Calculated properties

## TaNbN2 (P-6m2, hexagonal), P-6m2 site ordering, fraction of unlike pairs = 25%
DFT-PBEsol results
mean density of states in a window of roughly ±0.4 eV centred on EF: 0.189 states/eV per atom
E − E(P-3m1 order, 25% unlike pairs): 0.336 meV/atom

## Se (P3121, trigonal), biaxially strained by +1% in the (0001) plane
DFT-HSE06 results
theoretical Eg^dir: 1.310 eV
experimental value: unstrained Se (P3221): smallest direct gap = 1.95 eV (at an unstated temperature)

## Ag2CuIn (P4/mmm, tetragonal)
DFT (LDA) results
cell volume per atom: 15.8 Å³/atom

## InGaAlAs3 (P3m1)
DFT (LDA) results
minimum optical phonon frequency ω_min at the Γ point (imaginary modes negative): 43.89 cm^-1

## MnFeP2Se6, 2D slab, at the lattice parameters of MnFeP2S6
DFT-r2SCAN results
net spin moment: 0.50 μ_B/atom

## LiBaBi (P-62m, hexagonal), uniaxial strain ∥ [0001]: +2%, transverse dimensions constant
SevenNet-0 (machine-learned potential) results
minimum optical phonon frequency ω_min at the Γ point (imaginary modes negative): 27.63 cm^-1

## PbPS3, 2D slab
DFT-r2SCAN results
CBM depth below vacuum: 3.86 eV

## Pb2ZrTiO6 (P4/mmm)
DFT-r2SCAN results
harmonic average of the effective mass of holes over crystal directions: 0.473 m_0

## cubic perovskite KTaO3, biaxially strained by -3.6% in the (001) plane
DFT-HSE06 results
theoretical Eg^dir: 3.679 eV
experimental value: unstrained KTaO3 (Pm-3m): smallest direct gap = 4.15 eV (295 K, spectroscopic ellipsometry)

## AuSbTe2 (R3m, rhombohedral), biaxially strained by -1% in the (0001) plane
DFT-PBE results
a-axis lattice constant: 4.190 Å
length of lattice vector c: 21.82 Å
density: 8.617 g/cc
mean NN distance: 2.903 Å
shortest Te–neighbor distance in the first coordination shell: 2.811 Å
distance from Te to its farthest first-shell neighbor: 3.352 Å

## CeS (Fm-3m)
WC results
remark: doubtful
mean density of states in a window of roughly ±0.2 eV centred on EF: 2.084 states/eV per atom

## zinc-blende AlP (F-43m)
DFT (LDA) results
remark: without LO-TO splitting
maximum zone-center phonon frequency (no LO-TO splitting): 439 cm^-1
experimental value: zone-centre TO phonon = 13.2 THz, or 440.3 cm⁻¹